Simulation summary

MACE-MPA-0 (machine-learned potential) gives WAs2 (space group P63/mmc) (remark: doubtful: it relaxed to a cell whose proportions differ from the given one's by over 8%) a Hill-averaged shear modulus GH of 34.00 GPa, a Young's modulus (Voigt–Reuss–Hill average) of 93.10 GPa, a C11 of 173.5 GPa, a C12 of 43.15 GPa, a C13 of 106.1 GPa and a C33 of 300.9 GPa.
DFT (PBEsol) predicts that SrRhGeSi2 (space group I4mm, no. 107) has a computed band-gap energy of 0.00 eV.
DFT (PBEsol) predicts that GaAlB2As3P (space group Pm, no. 6) has a reciprocal of the direction-averaged inverse hole effective mass of 0.210 mₑ, a Hill-averaged shear modulus GH of 65.75 GPa, a Young's modulus (Voigt–Reuss–Hill average) of 160.5 GPa, a maximum zone-centre phonon frequency ω_max of the modelled cell of 676.2 cm^-1, a mixing enthalpy with respect to Pm GaAlB2P4 and Pm GaAlB2As4 of -28.04 meV atom⁻¹ and a Poisson's ratio (Voigt–Reuss–Hill average) of 0.221.
HISS predicts that AgIrS2 (space group P-3m1, no. 164) (on the lattice of NaIrS2) has a computed band-gap energy of 1.95 eV.
r2SCAN meta-GGA predicts that Sr2GeO4 (space group Ama2, no. 40) (-2% biaxial strain in the (010) plane) has a longest center-to-vertex distance in the O coordination polyhedron of 1.768 Å and a relative change in the (010) interplanar spacing of 3.086 %.
PET-OMAD-S (machine-learned potential) gives Mg5ZnO6 (space group P-4m2, no. 115) (at 1.5 GPa) an average κL at room temperature of 24.94 W/(m·K), a phonon thermal conductivity perpendicular to the c-axis at room temperature of 23.21 W/(m·K), a c-axis lattice thermal conductivity at room temperature of 28.40 W/(m·K) and a lattice thermal conductivity (κxx + κyy + κzz)/3 at room temperature with one isotope per element of 26.38 W/(m·K).
MACE-MPA-0 (machine-learned potential) gives Ta4Mo5 (space group P-3m1) a bulk modulus B of 287 GPa.
r2SCAN meta-GGA predicts that Cu3Pt (space group Pmm2, no. 25) has a λe-ph of 0.145 and a mean free path of electrons at room temperature of 28.07 nm.
optB88-vdW predicts that rock-salt ScN (-1.5% biaxial strain in the (110) plane) has a DOS within ~0.2 eV of EF of 0.021 states/eV per atom, an E_strain of 7.706 meV atom⁻¹ and a mean in-plane stress (negative in compression) of -7.367 GPa.
WC gives Ti3Ru4Pt (space group Pmmm, no. 47) a DOS within ~0.2 eV of EF of 0.649 states/eV per atom.
HSE06 hybrid DFT predicts that LaBi4AgS8 (space group R3m, no. 160) (on the lattice of LaIn4AgS8) has a computed minimum direct band gap of 2.062 eV.
AM05 gives Mg3CdO4 (space group P-6m2, no. 187) a formation energy of -2.28 eV atom⁻¹.
r2SCAN meta-GGA gives MgPb3SnS5 (space group R3m, no. 160) (-3.6% uniaxial strain along [0001], other dimensions held) an E_strain of 9.978 meV atom⁻¹ and an applied uniaxial stress (σ > 0 for tension) of -3.674 GPa.
DFT (PBEsol) predicts that LaSe2 (space group Immm) (+1.5% biaxial strain in the (010) plane) has a computed band-gap energy of 0.73 eV. As measured, LaSe2 (P21/c) has a band gap of 1.06 eV (film, optical transmission).
HSE06 hybrid DFT predicts that Cr2AlB (space group P63/mmc) (-0.8% uniaxial strain along [11-20]) has a volume per atom of 11.0 Å³/atom.
MACE-MPA-0 (machine-learned potential) predicts that Sr2HfPtO6 (space group C2/m, no. 12) has a volume per atom of 13.3 Å³/atom.
DFT (PBEsol) gives MnZn2CoSe4 (space group P-42m, no. 111) (-0.75% uniaxial strain along [001]) (remark: doubtful) a volume per atom of 21.1 Å³/atom.
TM gives In2Al2AsBi3 (space group P-4m2, no. 115) a volume per atom of 31.9 Å³/atom.
r2SCAN meta-GGA predicts that B19 TiAu (space group Pmma, no. 51) has a longest center-to-vertex distance in the Au coordination polyhedron of 2.961 Å.
HSE06 hybrid DFT predicts that W2IrCu (space group Fmmm) has a computed band-gap energy of 0.00 eV.
PET-OMat-S (machine-learned potential) predicts that CdHg4Se3Te2 (space group Imm2, no. 44) has a bulk modulus B of 37 GPa.
r2SCAN meta-GGA predicts that VPt (space group Pm-3m, no. 221) has a formation energy of -0.38 eV atom⁻¹.
SCAN gives Cs2SN2 (space group R-3m) a computed band-gap energy of 1.30 eV.
HSE06 hybrid DFT gives Ga2AlP2Sb (space group I-4m2, no. 119) a computed band-gap energy of 1.32 eV.
OFR2 gives Rh10SnPb (space group C2/m, no. 12) (+2% uniaxial strain along [100]) a DOS within ~0.4 eV of EF of 1.240 states/eV per atom, an E_strain of 3.713 meV atom⁻¹ and an applied uniaxial stress (σ > 0 for tension) of 4.108 GPa.
r2SCAN meta-GGA gives ZnSiN2 (space group R-3m) (remark: without LO-TO splitting) a highest Γ-point phonon frequency of 752 cm^-1.
HSE06 hybrid DFT predicts that chalcopyrite CuInS2 (space group I-42d, no. 122) (+2% biaxial strain in the (001) plane) has a lowest zone-centre optic mode frequency (negative when imaginary) of 70.50 cm^-1.
HISS predicts that Na4Ni5Pd (space group Cm) (remark: doubtful) has a volume per atom of 20.3 Å³/atom.
HSE06 hybrid DFT predicts that Rb2CaBrClI2 (space group Immm, no. 71) has a formation energy of -2.02 eV atom⁻¹.
r2SCAN0 predicts that Na3ReO4 (space group I-42m) has a computed band-gap energy of 3.99 eV.
rVV10 gives HfS3 (space group P2_1/m, no. 11) a volume per atom of 21.0 Å³/atom.
PET-OMAD-S (machine-learned potential) gives C2GeSi7 (space group R3m, no. 160) a volume per atom of 15.9 Å³/atom.